Crystal; Space group; System; Functional; Remark; Result; experimental value
Pb10S9Se; C2/m; +4.5% strain applied along the [001] axis; r²SCAN+rVV10; doubtful: the cell's symmetry or starting geometry may have kept it from a lower structure; computed E_g^dir 0.607 eV; -
NbMoAl10; R-3; -3% uniaxial strain along [0001]; PET-OMat-S (machine-learned potential); -; average volume per atom 16 Å³ per atom; -
Zn3CdO4; I-42m; lattice fixed to that of MgZn3O4; TPSS; -; computed energy gap 0.3 eV; Zn3CdO4 (alloy, P63mc): band gap = 2.46 eV (film, near-band-edge luminescence)
Au5Sb; R32; biaxially strained by +1.6% in the (0001) plane; GGA-PBEsol; -; "unit-cell parameter a 5.268 Å; theoretical density 16.71 g/cm3; ⟨d_NN⟩ 2.859 Å; min. Sb–1NN distance 2.908 Å; longest Sb bond length in the first coordination shell 3.042 Å; (0001) out-of-plane strain -2.061 %"; -
AlPO4 (aluminium phosphate); I-4; -; SCAN; doubtful: it includes the strain energy of another functional's geometry; E_form -3.0 eV/atom; AlPO4 (P3221): formation enthalpy = -1734 kJ/mol (298.15 K, HF solution calorimetry of Juza et al.)
Zn3MgO4; Cm; -; HSE06@PBE; -; computed E_g^dir 3.115 eV; Zn3MgO4 (alloy, P63mc): band gap = 3.83 eV (film, optical absorption)
SbTaF8; P2/m; -; PBE+D3(BJ); -; direction-averaged hole mass m_h (harmonic mean) 1.349 m_0; -
GaInN2; P-4m2; -; GW (G₀W₀@PBE); -; computed E_g^dir 0.787 eV; In0.5Ga0.5N (alloy, wurtzite, P63mc): band gap = 1.75 eV (film, 295 K, optical absorption)
cubic lithium sulfide; -; -; GGA-PBEsol; without LO-TO splitting; maximum zone-center phonon frequency (no LO-TO splitting) 388 cm-1; highest zone-centre phonon = 373 cm⁻¹ (powder, Raman spectroscopy)
Ga2PAs; P3m1; P3m1-ordered, unlike-pair fraction 33%; PET-MAD-S 1.6 (machine-learned potential); -; average volume per atom 21 Å³ per atom; -
orthorhombic SiS2; Ibam; -; PBE+D3(BJ); -; longest Si bond length in the first coordination shell 2.142 Å; -
MnCrSb2; P-3m1; -; r²SCAN+rVV10; -; computed energy gap 0.0 eV; -
BiGe2SbTe5; P3m1; -; DFT-LDA; doubtful: the gap is so narrow that the bands may be inverted; direction-averaged hole mass m_h (harmonic mean) 0.028 m_0; -
TiSiO4 (titanium orthosilicate); Cmmm; -; DFT-LDA; doubtful; ε_s 64; Ti0.5Si0.5O2 (alloy): static permittivity = 23 (sol-gel film calcined at 600 C, 0.5 kHz to 13 MHz, approximate)
Ni7Fe; Cmmm; -; GGA-PBEsol; -; net magnetic moment μ 0.9 μB/atom; -
HgCdSeTe; P3m1; -; r²SCAN; without LO-TO splitting; maximum zone-center phonon frequency (no LO-TO splitting) 172 cm-1; -
VS2 (vanadium disulfide); -; freestanding sheet; r²SCAN; without LO-TO splitting; maximum zone-center phonon frequency (no LO-TO splitting) 445 cm-1; -
Ge7Si3; R3m; at 0.5 GPa; GGA-PBE; doubtful; average electron effective mass 0.13 m_0; -
Ni2Pd2SiGe3; Pm; -; PET-OMat-S (machine-learned potential); -; minimum optical phonon frequency ω_min at the Γ point (imaginary modes negative) 85.87 cm-1; -
MnTiBa2O6; Fm-3m; -; PBEsol+U; not the ground state; largest local spin magnetic moment μ_spin 2.786 μ_B; -
Mn3LiKO6; C2; -; DFT-LDA; doubtful: the run may have ended in a false, metastable or unconverged electronic or spin state; net magnetic moment μ 0.5 μB/atom; -
Ge3As4; P6_3/m; -; revPBE; -; computed energy gap 0.0 eV; -
CdMgS2; P3m1; -3% strain along the [11-20] axis, no transverse cell relaxation; GGA-PBEsol; -; ε_s 8; -
Fe4S3Te; P4mm; +1% biaxial strain in the (001) plane; PBE+D3(BJ); -; "unit-cell parameter a 3.651 Å; length of lattice vector c 10.07 Å; theoretical density 5.532 g/cm3; ⟨d_NN⟩ 2.195 Å; min. Te–1NN distance 2.471 Å; longest Te bond length in the first coordination shell 2.471 Å"; -
LiBiCr4O8; I-4m2; +2.4% uniaxial strain along [100]; GGA-PBEsol; -; computed E_g^dir 1.077 eV; -
SiIn; F-43m; -; GGA-PBEsol; -; "electronic density of states near the Fermi level (within about 0.2 eV) 0.667 states/eV per atom; Fermi velocity averaged over the Fermi surface 7.031 10⁵ m/s"; -
C14 HfFe2; P63/mmc; -; SCAN; -; "electronic density of states near the Fermi level (within about 0.4 eV) 0.564 states/eV per atom; spin polarization P close to the Fermi level -8.81 %; largest local spin magnetic moment μ_spin 2.398 μ_B"; -
β-silicon nitride; -; +3.6% strain along the [1-100] axis, no transverse cell relaxation; CHGNet 0.3.0 (machine-learned potential); -; "total energy per atom referenced to zero strain 13.74 meV atom⁻¹; σ (uniaxial, tension positive) 10.91 GPa"; -
tetragonal PTO; -; +1.2% strain applied along the [001] axis; GGA-PBEsol; doubtful: it relaxed to a cell whose proportions differ from the given one's by over 8%; average volume per atom 13 Å³ per atom; unstrained PbTiO3 (P4mm): volume = 12.62 Å³/atom (298 K, diffraction)
AlInYN3; C2/m; -; GGA-PBEsol; -; direction-averaged hole mass m_h (harmonic mean) 0.629 m_0; -
HgPbBr4; -; freestanding sheet; GGA-PBEsol; -; "⟨d_NN⟩ 2.858 Å; vertical distance between the top and bottom atoms 3.326 Å; unit-cell parameter a 4.176 Å; lattice parameter b 7.340 Å; ⟨d⟩ from the Pb site to its 6 NNs 3.014 Å"; -
Ca3BPO3; P6_3/mmc; -; GGA-PBEsol; -; average volume per atom 16 Å³ per atom; -